Computed values

Pb2SSe (P3m1)
functional: PET-OMat-S (machine-learned potential)
lowest zone-center optical phonon frequency (negative if imaginary): 36.75 cm-1

W2MoVS8 (Pmm2), ε_[001] = -2%, uniaxial
functional: vdW-DF-C09
computed bandgap: 0.00 eV

HfTiN2 (C2)
functional: DFT (PBEsol)
density of electronic states g(E) within roughly 0.4 eV on either side of the Fermi level: 0.385 states/eV per atom

Zn4SSe2Te (C2)
functional: DFT (PBE)
V/N: 24.1 Å³/atom

Be2YN2Cl (P-6m2), +0.8% (0001) biaxial strain
functional: GW (G0W0@PBE)
computed bandgap: 2.63 eV

PbSn4S5 (I4/mmm)
functional: DFT (PBEsol)
a-axis length: 4.084 Å
unit-cell edge length c: 28.89 Å
density: 5.807 g/cm^3
mean NN distance: 2.843 Å
measured: PbSn4S5 (montesite): density = 5.66 g/cm³ (natural, massive; species status uncertain)

Sn2OF2 (C2/m), +1% (001) biaxial strain
functional: rev-vdW-DF2
V/N: 18.9 Å³/atom
measured: unstrained Sn2OF2 (C2/m): volume = 18.87 Å³/atom (diffraction)

Fe3Co4Pt (I4/mmm)
functional: RPBE
remark: doubtful: it includes the strain energy of another functional's geometry
enthalpy of formation: 0.03 eV atom⁻¹